DFT results

MgNd2NiO6 in R-3 by r2SCAN+U → energy of formation -2.78 eV/atom
Ag2GeTe4Zn in I-4 by DFT (r2SCAN) → energy of formation -0.22 eV/atom
CsCl-type RhSc by DFT (r2SCAN) → energy of formation -1.07 eV/atom; vs experiment: formation enthalpy = -189 kJ/mol (powder, direct synthesis calorimetry)
CdCu4S8Sn2Zn in P-42m by r2SCAN+rVV10 → energy of formation -0.54 eV/atom
Ag2NbPd5 in I4/mmm by DFT (r2SCAN) → energy of formation -0.28 eV/atom
HfMoN2 in P63/mmc by hybrid DFT (HSE06) → energy of formation -0.73 eV/atom
Sc4SiTe3 in P63/mmc by r2SCAN+rVV10 → energy of formation -1.25 eV/atom
LaMnNbO6Sr in Pc by r2SCAN+U → energy of formation -3.20 eV/atom
Bi2Te in P-3m1 by hybrid DFT (HSE06) → energy of formation -0.14 eV/atom
ordered ZnTe0.25Se0.75 in R3m by hybrid DFT (HSE06) → energy of formation -0.79 eV/atom
As2MgNi4 in P42/mnm by DFT (r2SCAN) → energy of formation -0.32 eV/atom
InGeBi in Pnma by r2SCAN+rVV10 → energy of formation 0.24 eV/atom
Ga3Mg2Mn in Cmcm by DFT (r2SCAN) → energy of formation -0.20 eV/atom
CuNaNiO4Sn in P2/m by DFT (r2SCAN) → energy of formation -1.44 eV/atom
Li3Ir in Fm-3m by DFT (r2SCAN) → energy of formation 0.07 eV/atom
Sc2HfSe4 in Cmmm by r2SCAN+rVV10 → energy of formation -1.78 eV/atom
B2 FeCo in Pm-3m by revTPSS → energy of formation -0.09 eV/atom
PdSe6Ti3 in R-3 by r2SCAN+rVV10 → energy of formation -1.18 eV/atom
Ca3MoN4 in Pmn21 by DFT (r2SCAN) → energy of formation -1.21 eV/atom
As3LaRh6Si in P-6m2 by DFT (r2SCAN) → energy of formation -0.87 eV/atom
CaCuSn in P63/mmc by DFT (r2SCAN) → energy of formation -0.44 eV/atom
Hf2N4NaZr in R3m by DFT (r2SCAN) → energy of formation -1.68 eV/atom
Ho2SnI2 in P-3m1 by r2SCAN+rVV10 → energy of formation -1.28 eV/atom
Li5Sn in P6/mmm by DFT (r2SCAN) → energy of formation -0.31 eV/atom